Computed values

## (110)-oriented zincblende indium(III) nitride surface, film thickness 7.1 Å
DFT-LDA results
ionization potential (IP): 5.6 eV

## C1 S1 Si1 Zn1 (R3m)
PBE+D3(BJ) results
lowest ω_opt(Γ) (< 0 if imaginary): 114.4 cm⁻¹

## Fe (Fm-3m), neutral Fe vacancy, 27-atom cell, from the pure elements
SevenNet-0 (machine-learned potential) results
defect formation enthalpy ΔH_f: 1.2 eV
measured: Fe (Im-3m): vacancy formation energy = 154 kJ/mol

## Co1 Fe4 (C2/m)
DFT (PBEsol) results
remark: doubtful
DOS within ~0.2 eV of E_F: 1.595 states/eV per atom

## ordered Si0.625Ge0.375 (P-43m), Ga_Si center (next to 3 Ge and 1 Si), 1 of 20 replaced
DFT (PBEsol) results
lattice parameter a: 5.518 Å
⟨d⟩ from the doped site to its 4 NNs: 2.413 Å
atomic volume change ΔΩ/Ω_0: 0.385 %

## Y3Fe2 (P63/m)
MACE-MPA-0 (machine-learned potential) results
isotropic shear modulus μ (Hill approximation): 22.50 GPa
VRH Young's modulus: 59.74 GPa
elastic stiffness constant C11: 84.56 GPa
elastic stiffness constant C12: 43.08 GPa
elastic stiffness constant C13: 43.88 GPa
elastic stiffness constant C33: 89.70 GPa

## (100)-oriented N6 Sc5 Y1 surface (C2/m), film thickness 4.9 Å
DFT (PBE) results
work function Φ: 3.1 eV

## (010)-oriented β-NaFeO2-type magnesium silicon nitride surface, film thickness 9.7 Å
LAK results
CBM depth below vacuum: 2.3 eV

## ordered Hf0.5Zr0.5O2 (C2/m), isolated sheet, 1 monolayer
HSE06@PBE results
calculated min. direct gap: 6.597 eV

## ordered Sn0.125Ge0.875S0.125Se0.875 (Pm)
rVV10 results
calculated largest eigenvalue gap in the neighborhood of the Fermi level: 0.571 eV
calculated gap between the highest occupied and lowest unoccupied levels: 0.571 eV

## C1 N1 Nb1 Ti1 (P-6m2)
PET-OMat-S (machine-learned potential) results
isotropic shear modulus μ (Hill approximation): 69.40 GPa
VRH Young's modulus: 188.0 GPa
elastic stiffness constant C11: 271.2 GPa
elastic stiffness constant C12: 232.1 GPa
elastic stiffness constant C13: 101.3 GPa
elastic stiffness constant C33: 536.2 GPa
measured: C1 N1 Nb1 Ti1 (alloy, Fm-3m): Young's modulus = 460 GPa (sound velocity)

## Ir1 O4 Ti1 (Cmmm), neutral V_Ti center, supercell size: 24 atoms, reference: pure elements
MACE-MPA-0 (machine-learned potential) results
defect formation enthalpy ΔH_f: 8.6 eV

## (100)-oriented Li3 P1 S2 Se2 surface (P-42_1m), film thickness 6.2 Å
DFT-LDA results
remark: doubtful: it includes the strain energy of another functional's geometry
specific surface energy: 0.4 J/m²

## (001)-oriented B20 cobalt monosilicide surface (P2_13), film thickness 13.2 Å
DFT (PBEsol) results
specific surface energy: 2.3 J/m²

## (110)-oriented half-Heusler TiPtGe surface, film thickness 4.2 Å
DFT (PBE) results
CBM depth below vacuum: 4.2 eV

## 2H-tungsten telluride, isolated sheet, 4L
r2SCAN meta-GGA results
ionization potential (IP): 4.7 eV